First-principles data

SnPdGd [P6̄2m] (at the lattice parameters of GdPdAl) was studied in r2SCAN, where its single-crystal elastic constant C13 equals 130.1 GPa, its single-crystal elastic constant C33 equals 165.8 GPa, its single-crystal elastic constant C44 equals 69.12 GPa, its maximum atom-resolved spin moment equals 7.179 μB, its Poisson's ratio (Voigt–Reuss–Hill average) equals 0.342 and its isotropic aggregate VP equals 4.557 km s⁻¹.
Ni₃Co₄Ir [P3m1] was studied in r2SCAN, where its single-crystal elastic constant C13 equals 121.5 GPa, its single-crystal elastic constant C33 equals 404.4 GPa, its single-crystal elastic constant C44 equals 83.06 GPa, its maximum atom-resolved spin moment equals 1.969 μB, its Poisson's ratio (Voigt–Reuss–Hill average) equals 0.296 and its isotropic aggregate VP equals 5.789 km s⁻¹.
Within PBEsol, HfN [P63/mmc] (started as NiAs type) is found to have a single-crystal elastic constant C13 of 158.8 GPa, a single-crystal elastic constant C33 of 564.0 GPa, a single-crystal elastic constant C44 of 106.1 GPa, a relative total energy (P63/mmc phase taken as zero) of 346.1 meV/atom, a Poisson's ratio (Voigt–Reuss–Hill average) of 0.272 and an isotropic aggregate VP of 5.795 km s⁻¹. Measurements on HfN (cubic, Fm-3m) find a Poisson's ratio of 0.25.
Within N12, AlNa₂H₅ [P4/mmm] is found to have a single-crystal elastic constant C13 of 9.48 GPa, a single-crystal elastic constant C33 of 90.84 GPa, a single-crystal elastic constant C44 of 4.82 GPa and a Poisson's ratio (Voigt–Reuss–Hill average) of 0.319.
Within r2SCAN, Sn₅GaMn₆Zr [P6̄m2] (at the lattice parameters of ZrMn₆GaPb₅) is found to have a single-crystal elastic constant C13 of 19.52 GPa, a single-crystal elastic constant C33 of 114.3 GPa, a single-crystal elastic constant C44 of 35.07 GPa, a maximum atom-resolved spin moment of 4.019 μB, a Poisson's ratio (Voigt–Reuss–Hill average) of 0.184 and an isotropic aggregate VP of 3.849 km s⁻¹.
Within PBEsol, TaMnAl2 [P4/mmm] (on the lattice of VMnAl2) is found to have a single-crystal elastic constant C13 of 187.7 GPa, a single-crystal elastic constant C33 of 176.9 GPa, a single-crystal elastic constant C44 of 159.6 GPa, a maximum atom-resolved spin moment of 2.020 μB, a Poisson's ratio (Voigt–Reuss–Hill average) of 0.324 and an isotropic aggregate VP of 5.803 km s⁻¹.
CrCuTe₂ [R3̄m] was studied in r2SCAN, where its single-crystal elastic constant C13 equals 34.23 GPa, its single-crystal elastic constant C33 equals 182.6 GPa, its single-crystal elastic constant C44 equals 2.84 GPa, its maximum atom-resolved spin moment equals 3.276 μB and its Poisson's ratio (Voigt–Reuss–Hill average) equals 0.378.
Within r2SCAN, NbZrLaO₆ [P3̄1c] (at the lattice parameters of LaTiNbO₆) is found to have a single-crystal elastic constant C13 of 134.9 GPa, a single-crystal elastic constant C33 of 187.3 GPa, a single-crystal elastic constant C44 of 65.66 GPa, a Poisson's ratio (Voigt–Reuss–Hill average) of 0.368, an isotropic aggregate VP of 6.672 km s⁻¹ and a polycrystalline shear wave velocity of 3.049 km s⁻¹.
Within HSE06, VC [P-6m2] is found to have a single-crystal elastic constant C13 of 148.6 GPa, a single-crystal elastic constant C33 of 802.8 GPa, a single-crystal elastic constant C44 of 137.5 GPa, a maximum atom-resolved spin moment of 0.767 μB, a Poisson's ratio (Voigt–Reuss–Hill average) of 0.254 and an isotropic aggregate VP of 9.736 km s⁻¹. Experimentally, VC (Fm-3m) has a Poisson's ratio of 0.22 (298 K).
Within LDA, SrPb2Te3 [P-3m1] is found to have a single-crystal elastic constant C13 of 36.78 GPa, a single-crystal elastic constant C33 of 67.13 GPa, a single-crystal elastic constant C44 of 43.11 GPa, a Poisson's ratio (Voigt–Reuss–Hill average) of 0.263, an isotropic aggregate VP of 3.338 km s⁻¹ and a polycrystalline shear wave velocity of 1.894 km s⁻¹.
MgBaAsH [P4/nmm] was studied in r2SCAN, where its single-crystal elastic constant C13 equals 26.26 GPa, its single-crystal elastic constant C33 equals 46.18 GPa, its single-crystal elastic constant C44 equals 29.20 GPa, its Poisson's ratio (Voigt–Reuss–Hill average) equals 0.219, its isotropic aggregate VP equals 4.221 km s⁻¹ and its polycrystalline shear wave velocity equals 2.531 km s⁻¹.
VSi2 [I4/mmm] was studied in r2SCAN, where its single-crystal elastic constant C13 equals 92.31 GPa, its single-crystal elastic constant C33 equals 441.6 GPa, its single-crystal elastic constant C44 equals 218.1 GPa and its Poisson's ratio (Voigt–Reuss–Hill average) equals 0.201. Measurements on VSi2 (P6222) find a Poisson's ratio of 0.158 (single crystal, Hill average of measured single-crystal elastic constants).
Within r2SCAN, InSiP [R3m] is found to have a single-crystal elastic constant C13 of 36.14 GPa, a single-crystal elastic constant C33 of 166.6 GPa, a single-crystal elastic constant C44 of 35.24 GPa, a Poisson's ratio (Voigt–Reuss–Hill average) of 0.260, a HV (empirical estimate) of 6.412 GPa and an isotropic aggregate VP of 5.678 km s⁻¹.
Within rVV10, Al₃Cr₄Nb [P4/mmm] is found to have a single-crystal elastic constant C13 of 89.39 GPa, a single-crystal elastic constant C33 of 222.0 GPa, a single-crystal elastic constant C44 of 101.8 GPa, a maximum atom-resolved spin moment of 2.478 μB, a magnetocrystalline anisotropy K per atom (K > 0 for an easy axis) of 0.032 meV/atom and a MAE density (easy axis if positive) of 0.352 MJ/m³.
RhTlSe₂ [R3̄m] was studied in r2SCAN, where its single-crystal elastic constant C13 equals 43.85 GPa, its single-crystal elastic constant C33 equals 65.26 GPa, its single-crystal elastic constant C44 equals 19.92 GPa, its Poisson's ratio (Voigt–Reuss–Hill average) equals 0.332, its isotropic aggregate VP equals 3.271 km s⁻¹ and its polycrystalline shear wave velocity equals 1.639 km s⁻¹.
Within PBEsol, RuTiHf₂ [P4/mmm] is found to have a single-crystal elastic constant C13 of 104.8 GPa, a single-crystal elastic constant C33 of 193.7 GPa, a single-crystal elastic constant C44 of 72.56 GPa, a Poisson's ratio (Voigt–Reuss–Hill average) of 0.301, an isotropic aggregate VP of 4.469 km s⁻¹ and a polycrystalline shear wave velocity of 2.384 km s⁻¹.
LiGeBiSe₃ [P3m1] was studied in rev-vdW-DF2, where its single-crystal elastic constant C13 equals 23.79 GPa, its single-crystal elastic constant C33 equals 58.19 GPa, its single-crystal elastic constant C44 equals 20.20 GPa, its Poisson's ratio (Voigt–Reuss–Hill average) equals 0.261, its isotropic aggregate VP equals 3.466 km s⁻¹ and its polycrystalline shear wave velocity equals 1.970 km s⁻¹.
Cu₂NiBa [R3̄m] was studied in r2SCAN, where its single-crystal elastic constant C13 equals 21.76 GPa, its single-crystal elastic constant C33 equals 103.3 GPa, its single-crystal elastic constant C44 equals 7.83 GPa and its Poisson's ratio (Voigt–Reuss–Hill average) equals 0.342.
Al₂ZnTa [I4/mmm] was studied in r2SCAN, where its single-crystal elastic constant C13 equals 67.04 GPa, its single-crystal elastic constant C33 equals 286.8 GPa, its single-crystal elastic constant C44 equals 106.3 GPa, its Poisson's ratio (Voigt–Reuss–Hill average) equals 0.227, its isotropic aggregate VP equals 5.801 km s⁻¹ and its polycrystalline shear wave velocity equals 3.450 km s⁻¹.
Within PBEsol, Ni₅Fe₃ [R3̄m] is found to have a single-crystal elastic constant C13 of 112.0 GPa, a single-crystal elastic constant C33 of 428.2 GPa, a single-crystal elastic constant C44 of 83.95 GPa, a maximum atom-resolved spin moment of 2.487 μB, a Poisson's ratio (Voigt–Reuss–Hill average) of 0.300 and an isotropic aggregate VP of 6.168 km s⁻¹.
strontium astatide [P3̄m1] was studied in rev-vdW-DF2, where its single-crystal elastic constant C13 equals 7.11 GPa, its single-crystal elastic constant C33 equals 16.12 GPa, its single-crystal elastic constant C44 equals 5.15 GPa and its Poisson's ratio (Voigt–Reuss–Hill average) equals 0.281.
Within PBEsol, CsLi₂AsI₆ [R3̄] is found to have a single-crystal elastic constant C13 of 4.64 GPa, a single-crystal elastic constant C33 of 15.37 GPa, a single-crystal elastic constant C44 of 3.61 GPa, a Poisson's ratio (Voigt–Reuss–Hill average) of 0.269, an isotropic aggregate VP of 2.159 km s⁻¹ and a polycrystalline shear wave velocity of 1.214 km s⁻¹.
Within rVV10, MoSeTe [P3m1] (on the lattice of MnSeTe) is found to have a single-crystal elastic constant C13 of 40.67 GPa, a single-crystal elastic constant C33 of 90.58 GPa, a single-crystal elastic constant C44 of 38.99 GPa and a Poisson's ratio (Voigt–Reuss–Hill average) of 0.259.
Within PBEsol, AgSrTeCl [P4/nmm] is found to have a single-crystal elastic constant C13 of 29.92 GPa, a single-crystal elastic constant C33 of 49.71 GPa, a single-crystal elastic constant C44 of 1.89 GPa and a Poisson's ratio (Voigt–Reuss–Hill average) of 0.408.